formula & symmetry & system & theory & remark & result & experiment \\
\hline
rhombohedral GeSe & - & - & GGA-PBEsol & - & bulk modulus B 47 GPa & GeSe (Pnma): bulk modulus 37.9 GPa \\
H2ZrTeO6 & R-3 & at 4 GPa & GLLB-SC & - & m$_{e}$* 1.13 m_0 & - \\
rhombohedral LiBiO$_{3}$ & #167 & - & mBJ & doubtful & m$_{h}$* (harmonic average over directions) 2.401 m_0 & - \\
orthorhombic Mg$_{2}$CuZnO$_{4}$ & #38 & - & GGA-PBE & - & total magnetic moment per atom 0.12 μB per atom & - \\
Zr3MoSi4 & Pm & on the lattice of Ti3MoSi4 & GGA-PBE & - & average nearest-neighbour interatomic distance 2.466 angstrom; mean bond length between the Zr site and its 7 nearest neighbours 2.632 angstrom & - \\
CoFe & Cmm2 & +4.5% biaxial strain in the (010) plane & MEAM (force field) & - & volume 12.0 Å3/atom & unstrained CoFe (Pm-3m): volume 11.66 Å³/atom (diffraction) \\
hcp Sn & - & - & GGA-PBEsol & without LO-TO splitting & top zone-centre optical mode 114 cm-1 & Sn (β-Sn, I41/amd): highest zone-centre phonon 126.6 cm⁻¹ (Γ5 mode, zero-pressure value of fit to pressure data, Raman spectroscopy) \\
tetragonal K$_{2}$PdCl$_{4}$ & #123 & -0.75% biaxial strain parallel to (001) & rev-vdW-DF2 & - & computed lowest direct bandgap 1.283 eV & unstrained K2PdCl4 (P4/mmm): optical gap 1.83 eV (single crystal, 8 K, optical absorption) \\
Cs1 I2 Tl1 & P4/mmm & - & GGA-PBE & - & density ρ 5.479 g/cm³; average nearest-neighbour interatomic distance 3.832 angstrom; cell length a 4.469 angstrom; length of lattice vector c 8.971 angstrom; mean bond length between the Cs site and its 8 nearest neighbours 3.967 angstrom & - \\
BiSb3Se2Te4 & Pm & - & PBE+D3(BJ) & - & ΔE$_{f}$ -0.22 eV per atom & - \\
monoclinic CsSrI$_{3}$ & #8 & - & GGA-PBEsol & - & m$_{e}$* 0.33 m_0 & - \\
Re1 S4 V1 & - & two-dimensional crystal, uniaxial strain of +4.5% parallel to the shortest primitive vector, no Poisson relaxation & HSE & - & E$_{vac}$ − E$_{VBM}$ 6.03 eV & - \\